zirconium manganese iron silicide Zr$_2$Mn$_2$FeSi (space group Cmcm)
functional: r²SCAN
volume: 15.2 Å³/atom

copper titanium selenide CuTiSe$_2$ (space group R3m)
functional: optB86b-vdW
density: 5.89 g/cm³
energy above competing phases: 109 meV/atom
states at Fermi level: 0.63 per eV per atom

W$_3$TeSe$_5$ (space group Cm)
functional: r2SCAN+rVV10
net magnetic moment: 0.00 μB/atom

RbCuZrS3 (space group Pnma)
functional: HSE
calculated band gap: 1.37 eV
experimental value: RbCuZrS3 (Cmcm): band gap = 1.44 eV (diffuse reflectance)

CuInTiS4 (space group P4122), (110) surface, slab: large
functional: the study of adsorption in HSE06+D4 (starting from r2SCAN+rVV10's structures)
adsorption energy of CO by HSE06+D4: -0.62 eV

NdTaO4 (space group I222)
functional: r²SCAN
remark: 4f moments left out
net magnetic moment: 0.00 μB/atom

Al$_3$GeSeS (space group P3m1), (0001) surface plane
functional: r²SCAN
surface energy: 0.03 J/m2

sodium lithium molybdenum selenide Na$_3$LiMo$_6$Se$_8$ (space group P$\bar{1}$)
functional: r²SCAN
shear modulus: 29 GPa
Young's modulus: 72 GPa

intermetallic WNi$_2$ (space group Immm), nonmagnetic calculation
functional: r²SCAN
density: 13.77 g/cm³
cohesive energy: 5.79 eV/atom
states at Fermi level: 0.581 per eV per atom

chromium vanadium oxide CrV$_2$O$_5$ (space group Cmcm)
functional: r²SCAN
largest atomic moment: 2.33 μB
magnetisation: 0.80 T
size of the spin polarisation at Fermi level: 100 %
lead of parallel spins over the best other order: 9 meV per magnetic atom

FeAlCrO4 (space group P4122)
functional: r²SCAN
volume: 9.9 Å³/atom

yttrium bismuth oxide Y$_2$BiO$_2$ (space group I4/mmm), (0 0 1) surface plane
functional: r²SCAN
remark: on (001), next to Bi and Y
barrier to splitting gaseous H2 in r2SCAN: 0.35 eV
barrier to splitting adsorbed H2 in r2SCAN: 0.58 eV
transition-state energy for splitting H2 in r2SCAN: 0.35 eV
energy of H2's fragments side by side in r2SCAN: -0.01 eV

nickel iron oxide Ni$_{13}$Fe$_2$O$_{16}$ (space group C2/m)
functional: HSE
largest atomic moment: 4.01 μB
magnetisation: 0.32 T
lead of parallel spins over the best other order: -103 meV per magnetic atom

Nb3Fe3Al2 (space group R-3m)
functional: r²SCAN
formation energy: -0.22 eV/atom

RbSn$_{12}$Te$_{12}$I (space group R$\bar{3}$)
functional: r2SCAN+rVV10
shear modulus: 22 GPa
Young's modulus: 54 GPa

K2ZrTe3 (space group C2/m)
functional: r2SCAN+rVV10
volume: 34.8 Å³/atom

Li7GaNb2O10 (space group P-1), (-212) surface
functional: r²SCAN
surface energy: 0.89 J/m2

Tl$_4$Sr$_8$RhNb$_{10}$ReO$_{40}$ (space group P4/m)
functional: r²SCAN
net magnetic moment: 0.00 μB/atom

LiB$_{24}$N$_{24}$ (space group P$\bar{3}$1m)
functional: r2SCAN+D4
exfoliation energy: 37.0 meV/Å²
exfoliation energy without the dispersion term: 20.6 meV/Å²

strontium aluminum silicide Sr$_3$Al$_{10}$Si$_2$ (space group I4/mmm), (0 0 1) surface plane, another cut of the same face
functional: r²SCAN
surface energy: 0.88 J/m2

Bi2Te3 (space group C2/m)
functional: HSE
calculated band gap: 0.54 eV
experimental value: Bi2Te3 (phase not stated): band gap = 0.15 eV (approximate value)

rock-salt CaS (space group Fm$\bar{3}$m)
functional: G0W0 from r2SCAN, before the exciton
calculated band gap by G0W0, before the exciton: 4.45 eV

vanadium sulfide V$_5$S$_8$ (space group C2/m)
functional: r²SCAN
remark: the magnetic order is undecided
net magnetic moment: 0.10 μB/atom

lithium barium aluminum nitride LiBaAl$_3$N$_4$ (space group I4/m)
functional: r²SCAN
shear modulus: 93 GPa
Young's modulus: 227 GPa

Ra$_3$SnSi$_3$Se (space group Cm)
functional: r2SCAN+rVV10
density: 5.87 g/cm³
energy above competing phases: 20 meV/atom
cohesive energy: 4.10 eV/atom

hafnium zirconium germanide HfZr$_2$Ge (space group P4$_2$/n), (2 1 0) surface plane
functional: GGA-PBEsol
surface energy: 1.99 J/m2

Mg34HgZnSe36 (space group P-3m1)
functional: HSE
calculated band gap with spin-orbit coupling: 2.28 eV

BaSrBi6 (space group Fm-3m)
functional: r2SCAN+rVV10
volume: 32.6 Å³/atom

La$_3$BC$_2$O (space group Cmcm), (1 0 0) surface plane
functional: r²SCAN
work function: 2.00 eV

intermetallic Ti$_3$Mo$_4$ (space group R$\bar{3}$m)
functional: r²SCAN
mean energy of a set of vacancies: 2.23 eV

InGaSeS$_2$ (space group R$\bar{3}$m)
functional: HSE06+D3
volume: 22.7 Å³/atom

lanthanum rhodium selenide LaRhSe$_3$ (space group Pnma)
functional: HSE
calculated band gap: 0.72 eV